Compound, Space group, Case, Theory, Remark, Result, experiment
NiFe2NO, I4mm, "biaxial ε∥ = -0.8%, (100) plane", DFT (PBE), -, volume 10.1 Å³/atom, -
Co5Fe3, Pmm2, "biaxial ε∥ = +0.8%, (010) plane", MEAM (force field), -, volume 11.5 Å³/atom, -
In2GeSiO7, Cm, "biaxial ε∥ = -1.5%, (001) plane", DFT (PBE), -, volume 12.7 Å³/atom, -
L12 MnNi3, Pm-3m, -, CHGNet 0.3.0 (machine-learned potential), -, volume 11.2 Å³/atom, volume 11.60 Å³/atom (diffraction)
Sc5YN6, Pmmm, "biaxial ε∥ = -2%, (001) plane", MACE-MPA-0 (machine-learned potential), -, "energy relative to the unstrained cell 13.45 meV/atom; mean in-plane stress, positive in tension -9.221 GPa", -
Fe, Fm-3m, -, PET-MAD-S 1.6 (machine-learned potential), -, shear modulus (Hill average) 150.1 GPa; Young's modulus (Hill average) 374.5 GPa; elastic constant C11 370.6 GPa; elastic constant C12 184.9 GPa; elastic constant C44 207.2 GPa; Poisson's ratio (Hill average) 0.247, "Fe (bcc, Im-3m): Young's modulus 211 GPa; Fe (α, Im-3m): shear modulus 81.4 GPa; Fe (α, bcc, Im-3m): Poisson's ratio 0.29"
Ca2ZnN2, I4/mmm, -, DFT (PBEsol), doubtful, mean electronic relative permittivity 6.447; long-wavelength refractive index (mean over directions) 2.539, -
Cu4GeSiO8, I-4, -, MACE-MPA-0 (machine-learned potential), -, lowest optical phonon at the zone centre (negative if imaginary) 75.89 cm⁻¹, -
AuCs2SbI6, P4/mmm, -, revTPSS, doubtful, density of states within about 0.2 eV of the Fermi level 0.162 states/eV per atom, -
ZrTaTi6Si8, Pmm2, -, r2SCAN meta-GGA, -, volume 15.1 Å³/atom, -
ZnTe, P6_222, -, PBE+D3, -, volume 26.1 Å³/atom, ZnTe (F-43m): volume 28.22 Å³/atom (diffraction)
LuCsS2, P6_3/mmc, "biaxial ε∥ = +1.5%, (0001) plane", DFT (PBEsol), -, "energy relative to the unstrained cell 3.317 meV/atom; mean in-plane stress, positive in tension 1.396 GPa", -
SnZn2SiO6, R3, -, rigid-ion Morse (force field), -, shear modulus (Hill average) 67.80 GPa; Young's modulus (Hill average) 178.1 GPa; elastic constant C11 325.7 GPa; elastic constant C12 140.6 GPa; elastic constant C13 67.88 GPa; elastic constant C33 256.0 GPa, -
NiCo3Si4, R3, at the lattice parameters of Co3PtSi4, WC, -, density of states within about 0.2 eV of the Fermi level 0.432 states/eV per atom, -
ZrGeO4, I-4m2, -, MACE-MPA-0+D3(BJ) (machine-learned potential), -, bulk modulus 171 GPa, ZrGeO4 (I41/a): bulk modulus 238 GPa
NbTaSrLi2O7, P4/nmm, -, DFT (PBE), doubtful: it includes the strain energy of another functional's geometry, energy relative to the P4/mmm order 0.025 meV/atom, -